Computed values

r2SCAN meta-GGA predicts that Nb1 Rh2 Ta5 (P$\bar{4}$m2) has a mean density of states in a window of roughly ±0.2 eV centred on E$_{F}$ of 0.464 states/eV per atom.
HSE06+D3(BJ) predicts that 2H-TaSe2 (P63/mmc) (-1.6% uniaxial strain along [1-100]) has a mean density of states in a window of roughly ±0.2 eV centred on E$_{F}$ of 0.629 states/eV per atom, a strain energy of 2.502 meV/atom and a uniaxial tensile stress (negative in compression) of -2.516 GPa.
r2SCAN meta-GGA gives ScZrRuPt (F-43m) (-1% biaxial strain in the (001) plane) a mean density of states in a window of roughly ±0.2 eV centred on E$_{F}$ of 0.670 states/eV per atom, an average electron speed at the Fermi level of 4.624 10⁵ m/s, a strain energy of -1.674 meV/atom and an avg. in-plane stress (+ = tension) of 0.843 GPa.
r2SCAN+rVV10 gives Ag1 Ca1 Sr2 (P4mm) a mean density of states in a window of roughly ±0.2 eV centred on E$_{F}$ of 0.912 states/eV per atom.
r2SCAN+D3(BJ) predicts that N1 Ni1 S1 Y1 (R$\bar{3}$m) has a mean density of states in a window of roughly ±0.2 eV centred on E$_{F}$ of 0.524 states/eV per atom.
r2SCAN meta-GGA predicts that BaSr2Cd (I4/mmm) has a mean density of states in a window of roughly ±0.2 eV centred on E$_{F}$ of 0.974 states/eV per atom.
DFT-LDA predicts that Cu (+0.5% isotropic strain within the (110) plane) has a mean density of states in a window of roughly ±0.2 eV centred on E$_{F}$ of 0.287 states/eV per atom, an average electron speed at the Fermi level of 11.19 10⁵ m/s, an intraband plasma frequency ω$_{p}$ (isotropic average) of 9.291 eV, an orientation-averaged ρλ product of 6.401 10⁻¹⁶ Ω m², a strain energy of 0.452 meV/atom and an avg. in-plane stress (+ = tension) of 1.540 GPa. Experimentally, unstrained Cu (Fm-3m) has a plasma energy of 8.7 eV (Drude fit with constant interband permittivity).
M11-L gives Al3 Ni1 Rh2 (P$\bar{3}$m1) a mean density of states in a window of roughly ±0.2 eV centred on E$_{F}$ of 0.712 states/eV per atom.
HSE06 hybrid DFT predicts that B2 TiRh (Pm$\bar{3}$m) has a mean density of states in a window of roughly ±0.2 eV centred on E$_{F}$ of 1.116 states/eV per atom and an average electron speed at the Fermi level of 4.266 10⁵ m/s.
BEEF-vdW predicts that Zr2TaSe4Te2 (P3m1) has a mean density of states in a window of roughly ±0.2 eV centred on E$_{F}$ of 0.417 states/eV per atom.
SOGGA gives As1 Cu1 Hg1 (P6$_{3}$mc) a mean density of states in a window of roughly ±0.2 eV centred on E$_{F}$ of 0.304 states/eV per atom.
HSE06 hybrid DFT predicts that Ca1 Cu1 Sr2 (P4mm) (remark: doubtful) has a mean density of states in a window of roughly ±0.2 eV centred on E$_{F}$ of 0.860 states/eV per atom and an average electron speed at the Fermi level of 3.018 10⁵ m/s.
HSE06 hybrid DFT predicts that Au1 Ni4 Zr1 (F$\bar{4}$3m) has a mean density of states in a window of roughly ±0.2 eV centred on E$_{F}$ of 0.403 states/eV per atom.
r2SCAN+SOC gives D03 Fe$_{3}$Al (+1.2% isotropic strain within the (111) plane) a mean density of states in a window of roughly ±0.2 eV centred on E$_{F}$ of 0.866 states/eV per atom, a maximum site-projected spin moment of 2.635 μB and a maximum magnitude of the site-projected orbital moment of 0.072 μB. In experiments on unstrained Fe3Al (Fm-3m), the ordered moment is 2.18 μB (for Fe).
rSCAN predicts that Sc2SbBi (P63/mmc) (+1% biaxial strain in the (0001) plane) has a mean density of states in a window of roughly ±0.2 eV centred on E$_{F}$ of 0.189 states/eV per atom.
rMS-RPBEl predicts that orthorhombic OsB$_{2}$ ((001) plane strained biaxially by +2%, remaining dimensions unchanged) has a mean density of states in a window of roughly ±0.2 eV centred on E$_{F}$ of 0.204 states/eV per atom, a strain energy of 16.17 meV/atom and an avg. in-plane stress (+ = tension) of 13.64 GPa.
DFT (PBEsol) gives In1 O1 Y3 (Pm$\bar{3}$m) a mean density of states in a window of roughly ±0.2 eV centred on E$_{F}$ of 0.550 states/eV per atom, a G$_{Hill}$ of 52.98 GPa, an E$_{VRH}$ of 132.8 GPa, a stiffness matrix element C11 of 160.9 GPa, a stiffness matrix element C12 of 54.17 GPa and a stiffness matrix element C44 of 52.72 GPa.
HSE06 hybrid DFT gives D03 Cu$_{3}$Al ((111) plane strained biaxially by +2%, remaining dimensions unchanged) a mean density of states in a window of roughly ±0.2 eV centred on E$_{F}$ of 0.225 states/eV per atom, an average electron speed at the Fermi level of 14.27 10⁵ m/s, a strain energy of 8.496 meV/atom and an avg. in-plane stress (+ = tension) of 5.440 GPa.
DFT-LDA gives Cd2 Pd1 Y3 (P4/mmm) a mean density of states in a window of roughly ±0.2 eV centred on E$_{F}$ of 0.801 states/eV per atom.
DFT (PBEsol) gives Cu1 F1 P1 Sr1 (P4/nmm) a mean density of states in a window of roughly ±0.2 eV centred on E$_{F}$ of 0.337 states/eV per atom, a G$_{Hill}$ of 39.66 GPa, an E$_{VRH}$ of 101.1 GPa, a stiffness matrix element C11 of 147.6 GPa, a stiffness matrix element C12 of 32.78 GPa and a stiffness matrix element C13 of 55.70 GPa.
r2SCAN+SOC gives Co1 Mn1 Ni1 Pt1 (Pmmm) a mean density of states in a window of roughly ±0.2 eV centred on E$_{F}$ of 0.535 states/eV per atom, a maximum site-projected spin moment of 3.802 μB and a maximum magnitude of the site-projected orbital moment of 0.067 μB.
r2SCAN+SOC predicts that Ge3 Mo1 Si1 Ti1 (C2) (-0.75% isotropic strain within the (010) plane) has a mean density of states in a window of roughly ±0.2 eV centred on E$_{F}$ of 0.366 states/eV per atom, a strain energy of 1.657 meV/atom and an avg. in-plane stress (+ = tension) of -2.695 GPa.
vdW-DF gives Mg1 N1 V3 (Pm$\bar{3}$m) a mean density of states in a window of roughly ±0.2 eV centred on E$_{F}$ of 1.589 states/eV per atom.
DFT-LDA gives Ru4 Ta1 Ti3 (Pmmm) a mean density of states in a window of roughly ±0.2 eV centred on E$_{F}$ of 0.484 states/eV per atom.
r2SCAN+SOC predicts that C1 N1 Ta2 Ti2 (Imm2) has a mean density of states in a window of roughly ±0.2 eV centred on E$_{F}$ of 0.464 states/eV per atom.
HSE06 hybrid DFT gives Ag1 Cs1 F5 (C2/m) a mean density of states in a window of roughly ±0.2 eV centred on E$_{F}$ of 0.045 states/eV per atom.
WC predicts that Ir1 Mo1 Nb1 Ti1 (F$\bar{4}$3m) (in the TiTaNbIr lattice) has a mean density of states in a window of roughly ±0.2 eV centred on E$_{F}$ of 0.679 states/eV per atom and an average electron speed at the Fermi level of 2.843 10⁵ m/s.
MS-B86bl predicts that KSe8 (I-4m2) has a mean density of states in a window of roughly ±0.2 eV centred on E$_{F}$ of 0.592 states/eV per atom.
DFT (PBEsol) gives In1 Si5 (P4/mmm) (in the InAl$_{5}$ lattice) a mean density of states in a window of roughly ±0.2 eV centred on E$_{F}$ of 0.463 states/eV per atom, an intraband plasma frequency ω$_{p}$ (isotropic average) of 10.99 eV, a basal-plane Drude plasma energy ħω_p of 12.30 eV, a Drude plasma frequency for light polarized along c of 7.739 eV, an orientation-averaged ρλ product of 5.778 10⁻¹⁶ Ω m² and an in-plane ρ$_{0}$ × λ (⊥ c) of 4.727 10⁻¹⁶ Ω m².
HISS gives Al5 Rh1 Ti1 (P4/mmm) (remark: doubtful: the k-mesh, or the interpolation on it, may be too coarse) a mean density of states in a window of roughly ±0.2 eV centred on E$_{F}$ of 0.259 states/eV per atom.
r2SCAN meta-GGA predicts that Ag1 Ir2 Sc3 (P4/mmm) (remark: doubtful) has a mean density of states in a window of roughly ±0.2 eV centred on E$_{F}$ of 0.383 states/eV per atom.
rev-vdW-DF2 predicts that Co2N (Pnnm) (+2.4% biaxial strain in the (001) plane) has a mean density of states in a window of roughly ±0.2 eV centred on E$_{F}$ of 0.915 states/eV per atom, a strain energy of 11.17 meV/atom and an avg. in-plane stress (+ = tension) of 8.081 GPa.